Formula; Symmetry; Case; Method; Remark; Result; experiment
monoclinic Ni2O3 (nickel sesquioxide); C2/m; temperature: 300; HSE06 hybrid DFT; without scattering by spins; "lattice thermal conductivity in its best direction at 300 K by the Boltzmann equation in HSE06 40.88 W/(m K); mean lattice thermal conductivity with one isotope of each element at 300 K by the Boltzmann equation in HSE06 24.30 W/(m K); lattice thermal conductivity along a at 300 K by the Boltzmann equation in HSE06 14.67 W/(m K); lattice thermal conductivity along b at 300 K by the Boltzmann equation in HSE06 40.88 W/(m K); lattice thermal conductivity along c at 300 K by the Boltzmann equation in HSE06 11.30 W/(m K)"; -
YVO4; I41/amd; temperature: 300; HSE06 hybrid DFT; -; "lattice thermal conductivity in its best direction at 300 K by the Boltzmann equation in HSE06 11.39 W/(m K); mean lattice thermal conductivity with one isotope of each element at 300 K by the Boltzmann equation in HSE06 8.91 W/(m K); share of the heat-carrying phonons' scattering that is by four-phonon collisions at 300 K by the Boltzmann equation in HSE06 7.4 %; free path beyond which half of the heat is carried at 300 K by the Boltzmann equation in HSE06 22.1 nm; lattice thermal conductivity along a at 300 K by the Boltzmann equation in HSE06 7.65 W/(m K); lattice thermal conductivity along b at 300 K by the Boltzmann equation in HSE06 7.65 W/(m K)"; thermal conductivity 8.9 W/(m K) (in the basal plane, 295 K, quasi-one-dimensional flash method)